First-principles data

ordered Zr0.5Ti0.5NiSi (space group R3m) was studied in r2SCAN meta-GGA, where its elastic Debye temperature equals 546.4 K.

Ni3InSnS2 (space group R-3m) (+0.75% biaxial strain in the (0001) plane) was studied in PET-MAD-S 1.6 (machine-learned potential), where its energy relative to the unstrained cell equals 0.772 meV/atom and its mean in-plane stress, positive in tension equals 1.011 GPa.

Within OFR2, Ag1 Au4 Pd1 Sn2 (space group Pm) (ordered Pm structure with 67% unlike-atom pairs) (remark: doubtful: it includes the strain energy of another functional's geometry) is found to have an energy relative to the Pmm2 order of -0.524 meV/atom.

Within rev-vdW-DF2, ordered Hf0.4Zr0.6Se0.8Te1.2 (space group Cm) (uniaxially strained by -4.5% along [100]) is found to have a calculated band gap of 0.00 eV.

Ba1 H5 Rh1 Sr1 (space group Imm2) (uniaxially strained by +2.4% along [100]) was studied in HSE06 hybrid DFT (remark: doubtful: the k-points may have missed a band edge, or a crossing of bands), where its calculated band gap equals 0.99 eV.

Within rVV10, C6H18Si2Po (space group C2/c) is found to have a volume of 10.9 Å³ per atom.

Within TASK, Au3 In2 Pd3 (space group Pmmm) (uniaxially strained by -0.5% along [001]) is found to have a reflectance at 589 nm of 60.06 %, a refractive index at 589 nm of 2.489, an extinction coefficient at 589 nm of 3.572, a refractive index at 193 nm of 1.442 and an extinction coefficient at 193 nm of 1.725.

Within r2SCAN meta-GGA, Ba1 Ir1 Mg1 Sr1 (space group R3m) ((0001) in-plane biaxial strain of +2.4%) is found to have a density of states within about 0.2 eV of the Fermi level of 0.739 states/eV per atom, a mean Fermi velocity of 3.641 10⁵ m/s, an energy relative to the unstrained cell of 9.923 meV/atom and a mean in-plane stress, positive in tension of 1.738 GPa.

Co6 P4 Zr1 (space group P-6m2) ((10-10) in-plane biaxial strain of +2.4%) was studied in r2SCAN meta-GGA, where its calculated band gap equals 0.00 eV.

Au5 Ba1 Zn1 (space group I-4m2) was studied in MACE-MPA-0 (machine-learned potential), where its formation energy equals -0.38 eV per atom.

Zr2Mo3WO16 (space group P1) (-1% biaxial strain in the (001) plane) was studied in DFT (PBEsol), where its energy relative to the unstrained cell equals 1.917 meV/atom and its mean in-plane stress, positive in tension equals -2.102 GPa.

Within MACE-MPA-0 (machine-learned potential), Co1 Ni6 Sn1 (space group P4/mmm) is found to have a bulk modulus of 188 GPa.

Within PET-OMat-S (machine-learned potential), Cl4 Cs2 Pb1 (space group C2/m) (remark: without LO-TO splitting) is found to have a highest zone-center phonon of 190 cm⁻¹.

Within OFR2, BaPdSi (space group P213) is found to have a density of states within about 0.4 eV of the Fermi level of 0.337 states/eV per atom.

Within vdW-DF-C09, anti-Ruddlesden–Popper Ca4Bi2O ([001]–[100] shear strain: +3.6%) is found to have an electron effective mass of 0.19 electron masses.

γ-MnS (space group P63mc) (at 1 gigapascals) was studied in HSE06 hybrid DFT (remark: not the ground state; doubtful), where its calculated band gap equals 1.79 eV.

Lu2 Ni1 O6 Zn1 (space group C2/m) was studied in r2SCAN meta-GGA (remark: doubtful), where its hole mass (harmonic mean over directions) equals 1.349 m_e.

Within r2SCAN meta-GGA, Rh7 Zn1 (space group Fm-3m) is found to have a density of states within about 0.2 eV of the Fermi level of 1.127 states/eV per atom.

Within HSE06 hybrid DFT, Ca4BiTe2Br (space group Cmme) is found to have a calculated band gap of 1.03 eV.

Within DFT (PBEsol), As1 In8 P1 S4 (space group Amm2) is found to have a formation energy of -0.22 eV per atom.

ScGe2SbTe5 (space group P3m1) (-1% biaxial strain in the (0001) plane) was studied in rev-vdW-DF2, where its volume equals 28.8 Å³ per atom.

Within r2SCAN meta-GGA, Ni1 P2 Pd1 Zr4 (space group Pm) is found to have a volume of 17.5 Å³ per atom.

In2 S3 Te2 (space group C2/m) was studied in PBEsol+D3 (remark: doubtful: it relaxed to a cell whose proportions differ from the given one's by over 8%), where its hole mass (harmonic mean over directions) equals 0.193 m_e.

Within HSE06 hybrid DFT, Te1 Zn1 (space group P6422) ((10-10) in-plane biaxial strain of -1%) is found to have a calculated smallest direct gap of 1.268 eV, a hole mass (harmonic mean over directions) of 0.212 m_e, an energy relative to the unstrained cell of 1.864 meV/atom and a mean in-plane stress, positive in tension of -1.046 GPa. Experiment gives unstrained Te1 Zn1 (F-43m) a band gap of 2.26 eV (298 K). Experiment gives unstrained Te1 Zn1 (zinc blende, F-43m) a hole mass of 0.6 m_e (single value).

Within mBJ, Mg1 O7 Si2 Sn1 (space group C2) (remark: doubtful) is found to have a hole mass (harmonic mean over directions) of 3.382 m_e.

Cl3 Li1 Na2 O3 W1 (space group R3) was studied in r2SCAN meta-GGA (remark: doubtful), where its hole mass (harmonic mean over directions) equals 1.202 m_e.

C4Cl3CoO4Si (space group R3) (-1.5% uniaxial strain along [11-20]) was studied in DD-PBE0, where its calculated band gap equals 7.42 eV.

C1 Nb1 O8 Rb3 (space group Cm) was studied in HSE06 hybrid DFT, where its formation energy equals -1.80 eV per atom.

ordered Pd2In0.5Ga2.5 (space group Cm) ([010]–[100] shear strain: +4.5%) was studied in rMS-RPBEl, where its density of states within about 0.2 eV of the Fermi level equals 0.277 states/eV per atom, its energy relative to the unstrained cell equals 4.002 meV/atom and its shear stress equals 1.821 GPa.

Within MACE-MPA-0 (machine-learned potential), Ni7 Pd1 (space group P-6m2) is found to have a shear modulus (Hill average) of 77.48 GPa, a Young's modulus (Hill average) of 205.3 GPa, an elastic constant C11 of 314.9 GPa, an elastic constant C12 of 157.9 GPa, an elastic constant C13 of 119.0 GPa and an elastic constant C33 of 335.2 GPa.

Within MACE-MPA-0 (machine-learned potential), Ni4 Si1 (space group P4/nmm) is found to have a volume of 11.8 Å³ per atom.

Co1 Pt1 (space group Amm2) was studied in r2SCAN meta-GGA, where its density of states within about 0.2 eV of the Fermi level equals 0.729 states/eV per atom, its spin polarisation near the Fermi level equals -60.50 % and its largest spin moment on one atom equals 2.127 μB. Experiment gives Co1 Pt1 (P4/mmm) an ordered moment of 1.7 μB (powder, for Co, neutron diffraction).